Task: estimate the DFT (r2SCAN) result for tetragonal rutile SnO2.
Answer: cell volume per atom 12.1 Å³ per atom
In experiments on it, the volume is 11.92 Å³/atom (diffraction).

Q: What does hybrid DFT (HSE06) give for AlNbO4 (space group Cm)?
A: The cell volume per atom is 11.9 Å³ per atom.